SnHgCa (space group P63mc, #186), (10-10)-oriented surface, thickness t = 12.5 Å | r²SCAN | surface energy: 0.97 J/m^2
Sn3InNi4Cu8 (space group I4mm, #107) | SOGGA11 | calculated band gap Eg: 0.00 eV
PdTi4S8 (space group C2/m, #12), Br_S defect (site 1 of 3), 1 in every 16 substituted | TM (remark: doubtful: it includes the strain energy of another functional's geometry) | ΔE_sub: 0.14 eV
In3PSb2 (space group P-3m1, #164), neutral P_Sb defect, supercell size: 24 atoms | PBEsol | electronic DOS in a window of about ±0.4 eV centered on the Fermi energy: 0.458 states/eV per atom
Sn4NiPd (space group P21/c, #14), (010)-oriented surface, thickness t = 3.5 Å | HSE06 (remark: doubtful: it includes the strain energy of another functional's geometry) | surface energy: 0.78 J/m^2
orthorhombic MnKF3 (space group Pnma, #62), Fe_Mn defect, 1 in every 8 substituted | PBEsol (remark: not the ground state) | ΔE_sub: 1.34 eV
IrLaSiN (space group P4/nmm, #129), Pb_Ir defect, 1 in every 8 substituted | r²SCAN+rVV10 | electronic DOS in a window of about ±0.4 eV centered on the Fermi energy: 0.321 states/eV per atom
HfTi2TaN4 (space group P3m1) | PET-MAD-S 1.6 (machine-learned potential) | Hill-averaged shear modulus GH: 193.3 GPa | VRH-averaged elastic modulus E: 459.9 GPa | second-order elastic constant C11: 533.7 GPa | second-order elastic constant C12: 133.3 GPa | second-order elastic constant C13: 77.32 GPa | second-order elastic constant C33: 580.9 GPa
AlBAs2 (space group Cm), Hg substituting for B (site 3 of 3), 1 in 8 | r²SCAN | cell parameter a: 13.21 Å | length of lattice vector b: 7.483 Å | cell parameter along the c axis: 6.475 Å | ⟨dNN⟩ (dopant site, 4-fold coordination): 2.587 Å | relative change in volume per atom: 3.623 %
Ru6ScP4 (space group P-6m2, #187), neutral H_i defect, supercell size: 33 atoms | r²SCAN+SOC | electronic DOS in a window of about ±0.4 eV centered on the Fermi energy: 0.396 states/eV per atom
TiSn2S4Te2 (space group Cm) | r²SCAN+D3(BJ) | ΔEf: -0.67 eV per atom
Al3CuPd2 (space group P-3m1, #164), neutral Pd_Cu defect, supercell size: 36 atoms | PBEsol | average outward relaxation of the first-neighbor shell around the defect: 0.016 Å | max. displacement of host atoms: 0.020 Å
Hf3PAs (space group Cmcm, #63) | PET-OMat-S (machine-learned potential) (remark: doubtful: it relaxed to a cell whose proportions differ from the given one's by over 8%) | ΔEf: -0.82 eV per atom
tetragonal NbGdO4, (101)-oriented surface, thickness t = 14.2 Å | HSE06 (remark: doubtful: the cells may differ in a second way, such as a distortion that only some of them made, so their differences needn't come from the stated change) | calculated band gap Eg: 5.17 eV [expt.: bulk NbGdO4 (monoclinic fergusonite, C2/c): band gap 4.93 eV (powder, UV-vis diffuse reflectance)]
InTi5 (space group Amm2, #38) | PBEsol | ΔEf: -0.06 eV per atom
Y2ZrZn3 (space group P-3m1), (10-10) surface, 16.8 Å film | HSE06 | electronic DOS in a window of about ±0.2 eV centered on the Fermi energy: 0.628 states/eV per atom